First-principles data

Calculations on V<sub>3</sub>TiO<sub>8</sub> (space group P2/m) with PW91 yield a theoretical energy band gap of 0.00 eV. With HSE06@PBE, we obtain for Al<sub>2</sub>InPAs<sub>2</sub> (space group Imm2) a theoretical energy band gap of 1.83 eV. With LDA, we obtain for the ZrO<sub>2</sub> (010) surface (space group Pca2<sub>1</sub>) (15.3-Å-thick slab) a theoretical energy band gap of 3.16 eV. Experimentally, bulk ZrO2 (phase not stated) has a band gap of 5.8 eV. With LDA, we obtain for a sheet of BN (space group Fmm2) (3 layers) a theoretical energy band gap of 3.66 eV. In experiments on BN (hexagonal, P63/mmc), the band gap is 5.9 eV (monolayer, 298 K, approximate value). With r2SCAN, we obtain for ferroelectric LiTaO3 (space group R3c) a theoretical energy band gap of 4.32 eV. In the lab, LiTaO3 (R3c) shows an optical gap of 4.7 eV (near-stoichiometric ferroelectric LiTaO3, UV-visible-NIR absorption). Calculations on a (001) thin film of FeSb<sub>2</sub> (thickness t ≈ 8 Å) with PBE yield a theoretical energy band gap of 0.00 eV. With HSE06@PBE, we obtain for rhombohedral NbKO<sub>3</sub> a theoretical energy band gap of 4.29 eV. With r2SCAN+D4, we obtain for the Al<sub>4</sub>Sr (100) surface (space group I4/mmm) (11.0-Å-thick slab) a theoretical energy band gap of 0.00 eV. With revPBE, we obtain for GeSi5 (space group P2/m) a theoretical energy band gap of 0.55 eV. Calculations on a freestanding sheet of ordered GeS<sub>0.5</sub>Se<sub>0.5</sub> (space group P2<sub>1</sub>/m) (3 monolayers) with rev-vdW-DF2 yield a theoretical energy band gap of 1.10 eV. In the lab, bulk GeS0.5Se0.5 (alloy, Pnma) shows a band gap of 1.38 eV (polarised absorption and photoreflectance). With HSE06@PBE, we obtain for a (11-20) thin film of BiCsF<sub>6</sub> (around 8 angstroms thick, outermost fluorine swapped out for bromine) a theoretical energy band gap of 3.12 eV. With PBE+D3, we obtain for the Al<sub>2</sub>BP<sub>3</sub> (100) surface (space group I-4m2) (3.6-Å-thick slab) a theoretical energy band gap of 1.48 eV. With HSEsol, we obtain for SrPbHfTiO6 (space group I-4) a theoretical energy band gap of 3.81 eV. Calculations on WSO<sub>2</sub> (space group P4/mmm) with PBEsol yield a theoretical energy band gap of 0.00 eV. With HSE06, we obtain for arsenopyrite FeAsS a theoretical energy band gap of 1.41 eV. When it is measured, the band gap is 0.78 eV. Calculations on the NbAs<sub>2</sub> (110) surface (space group I4/mmm) (7.2-Å-thick slab) with r2SCAN yield a theoretical energy band gap of 0.00 eV. Experiment gives bulk NbAs2 (C2/m) a band gap of 0 eV (a metal, no gap). With revTPSS, we obtain for the (010) surface of M-YTaO4 (space group C2/c) (16.6 Å film) a theoretical energy band gap of 3.69 eV. Experiment gives bulk YTaO4 (C2/c) a band gap of 5.0 eV (transmittance). With PBEsol, we obtain for the ordered Zr<sub>0.5</sub>Ti<sub>0.5</sub>O<sub>2</sub> (001) surface (space group P2/c) (5.1-Å-thick slab) (remark: doubtful: the cells may differ in a second way, such as a distortion that only some of them made, so their differences needn't come from the stated change) a theoretical energy band gap of 2.64 eV. Experiment gives bulk Zr0.5Ti0.5O2 (alloy, Pbcn) a band gap of 3.65 eV (diffuse reflectance at room temperature). Calculations on the Zn<sub>2</sub>HgS<sub>2</sub>Se (100) surface (space group Imm2) (7.9-Å-thick slab) with HSE06@PBE yield a theoretical energy band gap of 2.55 eV. With r2SCAN, we obtain for Cu<sub>3</sub>S<sub>4</sub> (space group Fd-3m) a theoretical energy band gap of 0.00 eV. Calculations on the ordered Sn<sub>0.25</sub>Si<sub>0.25</sub>Ge<sub>0.5</sub> (11-20) surface (space group P3m1) (8.3 Å film with H-terminated surfaces) with PBE yield a theoretical energy band gap of 1.23 eV. Calculations on the SnPd<sub>2</sub>Li (110) surface (space group Fm-3m) (4.4-Å-thick slab) with LDA yield a theoretical energy band gap of 0.00 eV. With PBE, we obtain for a (11-20) thin film of NbTaSi (thickness t ≈ 8 Å) a theoretical energy band gap of 0.00 eV. Calculations on the L12 FeNi<sub>3</sub> (111) surface (space group Pm-3m) (6.1-Å-thick slab) with vdW-DF-C09 yield a theoretical energy band gap of 0.00 eV.